DFT results

At the r²SCAN level, MgZnO2 (R-3m) shows an electron effective mass of 0.31 m0.
At the LDA level, ordered ZrS1.5Te0.5 (P3m1) ((0001) plane strained biaxially by -1.5%) shows a DOS near EF (about ±0.2 eV) of 0.490 states/eV per atom.
According to r²SCAN, stannite Cu2HgGeS4 (I-42m) ((001) plane strained biaxially by -2%) has an a-axis length of 5.399 Å, a lattice parameter c of 10.77 Å, a volumetric mass density of 5.591 g/cm³, a mean nearest-neighbour distance of 2.296 Å, a d_min(Ge–first shell) of 2.249 Å and a longest Ge–neighbour distance in the first coordination sphere of 2.249 Å. In the lab, unstrained Cu2HgGeS4 (stannite, I-42m) shows a = 5.487, c = 10.543 Å (300 K). In the lab, unstrained Cu2HgGeS4 (tetragonal, low-temperature modification, I-42m) shows a density of 5.5339 g/cm³ (X-ray density).
According to GGA-PBEsol, a two-dimensional crystal of ordered Sn0.5Ge0.5HfO3 (in-plane εxx = εyy = +1%) (remark: doubtful) has a valence band maximum below the vacuum level of 5.86 eV.
According to rev-vdW-DF2, HfTiSe2Te2 (P3m1) (remark: doubtful) has a DOS near EF (about ±0.2 eV) of 0.279 states/eV per atom.
At the SevenNet-l3i5 (machine-learned potential) level, Pb2ZrSnO6 (lead zirconium tin oxide) (I4mm) shows a minimum optical phonon frequency ω_min at the Γ point (imaginary modes negative) of -86.62 cm-1.
At the GGA-PBE level, dhcp Cu (+1.5% [11-20] uniaxial strain, lateral dimensions fixed) shows a N(EF) of 0.299 states/eV per atom and a Fermi velocity averaged over the Fermi surface of 9.894 10⁵ m/s.
At the GGA-PBE level, Y6PtNi12Au4 intermetallic (Im-3m) shows an a-axis length of 9.137 Å.
At the GGA-PBEsol level, Mn2Au intermetallic (Cmcm) shows a DOS near EF (about ±0.4 eV) of 1.085 states/eV per atom and a maximum site-projected spin moment of 3.036 μ_B. Measurements on Mn2Au (tetragonal I4/mmm) find an ordered moment of 4 μB (for Mn, neutron powder diffraction).
According to GGA-PBEsol, Ti2W3Cu (C2) has an atomic volume of 15.3 Å³ per atom.
At the r²SCAN level, ZnGeN2 (Ima2) shows an atomic volume of 13.5 Å³ per atom. In experiments on ZnGeN2 (Pna21), the volume is 11.40 Å³/atom (diffraction).
According to r²SCAN, ordered In0.6Ga0.2Al0.2P (R3m) has a ΔEf of -0.44 eV/atom.
According to MACE-MPA-0+D3(BJ) (machine-learned potential), In2AlGaSe6 (Cm) has a Voigt–Reuss–Hill shear modulus of 19.23 GPa, an aggregate Young's modulus Y (VRH) of 51.28 GPa, a Poisson's ratio νH in the Hill approximation of 0.333, an aggregate compressional wave velocity VP of 3.745 km/s, a shear sound speed (polycrystalline) of 1.874 km/s and a ΘD (elastic) of 216.2 K.
At the rev-vdW-DF2 level, SnGeS2 (Cc) shows a ΔEf of -0.49 eV/atom.
At the HSE06@PBE level, Y2GeSiO7 (Pm) ((001) plane strained biaxially by -2%) shows a calculated Eg (direct) of 6.052 eV.
According to GFN1-xTB (tight binding), B2NP (P3m1) ((11-20) plane strained biaxially by +2%) has an atomic volume of 9.3 Å³ per atom.
At the GGA-PBE level, TiTaSi4 (F222) shows a DOS near EF (about ±0.2 eV) of 0.255 states/eV per atom.
According to GGA-PBE, ordered W0.5Mo0.5Si2 (Cmme) has an atomic volume of 13.7 Å³ per atom.
According to GGA-PBE, CuPt-ordered GaAs0.5Sb0.5 has an atomic volume of 27.3 Å³ per atom.
According to GGA-PBE, Sr2BiNbO6 (strontium bismuth niobium oxide) (P4/mmm) has an atomic volume of 15.7 Å³ per atom.
According to LDA, Ge2ZrSnO6 (R3m) has an atomic volume of 13.6 Å³ per atom.
At the rVV10 level, Mg3ReH7 (magnesium rhenium hydride) (P63/mmc) (remark: doubtful: it includes the strain energy of another functional's geometry) shows a ΔEf of -0.26 eV/atom.
According to PBE+U, Eu3CoSi2Ge (C2/m) has an a-axis length of 11.62 Å, a lattice parameter b of 4.334 Å, a lattice parameter c of 14.23 Å and a conventional-cell β of 112.5 degrees.
According to GGA-PBE, NbW5 (Cmmm) (remark: doubtful: it includes the strain energy of another functional's geometry) has a ΔEf of -0.02 eV/atom.
According to rev-vdW-DF2, ZnO (zinc oxide) (P4/mmm) ((001) plane strained biaxially by -1%) (remark: doubtful) has an atomic volume of 14.1 Å³ per atom. In the lab, unstrained ZnO (P63mc) shows a volume of 11.90 Å³/atom (298 K, diffraction).
At the GLLB-SC level, ScGaO3 (scandium gallium oxide) (C2/m) shows an electron effective mass of 0.47 m0.
According to GGA-PBEsol, Hf2Ti2N3 (hafnium titanium nitride) (R3m) has a magnetic moment of 0.05 Bohr magnetons per atom.
At the GGA-PBEsol level, ordered Hf0.25Ti0.75Si (Pm) ((001) plane strained biaxially by +1%) shows an atomic volume of 15.3 Å³ per atom.
At the GGA-PBEsol level, MoW2S9 (Cmmm) shows an a-axis length of 9.032 Å, a lattice parameter b of 15.64 Å, a lattice parameter c of 4.634 Å, a volumetric mass density of 3.817 g/cm³, a mean nearest-neighbour distance of 2.320 Å and a d_min(W–first shell) of 2.316 Å.
According to PET-MAD-S 1.6 (machine-learned potential), TiSiC2 (P3m1) (+1% [0001] uniaxial strain, lateral dimensions fixed) has a minimum optical phonon frequency ω_min at the Γ point (imaginary modes negative) of 232.1 cm-1.
At the PET-MAD-S 1.6 (machine-learned potential) level, Hf2Nb2Mo2C5 (hafnium niobium molybdenum carbide) (Cm) ((001) plane strained biaxially by +0.8%) shows an atomic volume of 12.4 Å³ per atom.
At the rigid-ion Morse (force field) level, TiO2(B) (C2/m) (remark: doubtful: it relaxed to a cell whose proportions differ from the given one's by over 8%) shows an atomic volume of 12.3 Å³ per atom. Experiment gives TiO2 (P42/mnm) a volume of 10.41 Å³/atom (diffraction).